Computed values

WC run on YVO3 (space group Imma) finished: average DOS within approximately ±0.2 eV of the Fermi level = 0.529 states/eV per atom, degree of spin polarisation around E_F = 98.96 %, largest on-site spin moment = 1.411 Bohr magnetons [experimental value: YVO3 (low-temperature perovskite phase (below 75 K), Pnma): ordered moment = 1.72 μB (single crystal, for V, neutron diffraction magnetic refinement)]
DFT-LDA run on W3MoSSe7 (space group P3m1), +2% biaxial strain in the (0001) plane finished: hole effective mass (harmonic mean over directions) = 0.816 m_0, E_strain = 11.32 meV per atom, average in-plane stress (σ_xx + σ_yy)/2 (tensile > 0) = 4.694 GPa
r²SCAN run on AuScZn2 (space group Fm-3m), on the lattice of AuAgZn2 finished: lowest optical phonon frequency at Γ (imaginary shown as negative) = 125.5 cm^-1
r²SCAN run on Pd3CoB4 (space group Pm) (remark: doubtful: it includes the strain energy of another functional's geometry) finished: formation enthalpy = -0.03 eV/atom
r²SCAN run on Hf3TiO8 (space group Cmmm), on the lattice of Hf3ZrO8 finished: theoretical smallest direct gap = 1.992 eV
PET-MAD-S 1.6 (machine-learned potential) run on K6CdCl8 (space group Fm-3m) (remark: without LO-TO splitting) finished: highest optical phonon frequency at Γ = 202 cm^-1
r²SCAN run on Pt4GeSi (space group Pmc21) finished: average DOS within approximately ±0.4 eV of the Fermi level = 0.197 states/eV per atom
PBE0 run on cubic CsPbBr3 (space group Pm-3m), -2.4% uniaxial strain along [111], other dimensions held finished: theoretical smallest direct gap = 2.832 eV
PBE+D3(BJ) run on Ga4SeS3 (space group P3m1) (remark: without LO-TO splitting) finished: highest optical phonon frequency at Γ = 350 cm^-1
PET-OMAD-S (machine-learned potential) run on HfTi3O8 (space group Cm), -2% biaxial strain in the (100) plane (remark: doubtful) finished: average volume per atom = 12.3 Å³/atom
PET-MAD-S 1.6 (machine-learned potential) run on AlN (space group F-43m) finished: average volume per atom = 10.4 Å³/atom [experimental value: AlN (P63mc): volume = 10.43 Å³/atom (diffraction)]
optB88-vdW run on ScB5P6 (space group Amm2) (remark: doubtful: it includes the strain energy of another functional's geometry) finished: formation enthalpy = 0.12 eV/atom
GGA-PBE run on Al5InSb6 (space group P31m) finished: theoretical smallest direct gap = 0.805 eV
PET-OMAD-S+D3(BJ) (machine-learned potential) run on gallium phosphate (space group I-4) finished: average volume per atom = 14.3 Å³/atom [experimental value: GaPO4 (P3121): volume = 12.74 Å³/atom (293 K, diffraction)]
GGA-PBEsol run on GePbCSn (space group P3m1), -1.5% biaxial strain in the (0001) plane (remark: doubtful) finished: average DOS within approximately ±0.2 eV of the Fermi level = 0.272 states/eV per atom, ⟨v_F⟩ = 4.149 10⁵ m/s
GGA-PBEsol run on Ag2NiSn (space group F-43m), on the lattice of Cu2NiSn finished: ⟨d_NN⟩ = 2.584 angstrom, mean distance between the silver site and the 8 closest atoms = 2.584 angstrom
MACE-MPA-0 (machine-learned potential) run on Pb2Si6C7Ge (space group P3m1) finished: G_H = 28.15 GPa, Young's modulus E in the Hill approximation = 78.04 GPa, elastic tensor component C11 = 231.5 GPa, elastic tensor component C12 = 68.44 GPa, elastic tensor component C13 = 66.14 GPa, elastic tensor component C33 = 172.0 GPa
GFN1-xTB (tight binding) run on Si2CGe (space group Pm), +0.8% uniaxial strain along [001] finished: theoretical electronic band gap = 0.00 eV
DFT-LDA run on CuAl3 (space group C2/m) finished: average DOS within approximately ±0.2 eV of the Fermi level = 0.347 states/eV per atom
GGA-PBEsol run on Sn2GeS3 (space group P-3m1) finished: ρ_calc = 5.093 g cm⁻³, ⟨d_NN⟩ = 2.783 angstrom, lattice constant a = 3.963 angstrom, c lattice constant = 9.740 angstrom, mean distance between the sulfur site and the 6 closest atoms = 2.807 angstrom
GGA-PBE run on LaVRe2Si (space group C2/m) finished: largest on-site spin moment = 1.250 Bohr magnetons
MS2 run on tetragonal lead titanate, +3.6% biaxial strain in the (100) plane (remark: doubtful: it includes the strain energy of another functional's geometry) finished: E_strain = 11.87 meV per atom
GGA-PBE run on Fe3AlO6 (space group R3), +1.6% uniaxial strain along [0001] finished: net magnetization = 0.50 Bohr magnetons per atom
GGA-PBEsol run on scandium tantalate (space group I-4m2), -1.5% uniaxial strain along [100] finished: effective mass of electrons = 0.48 m_0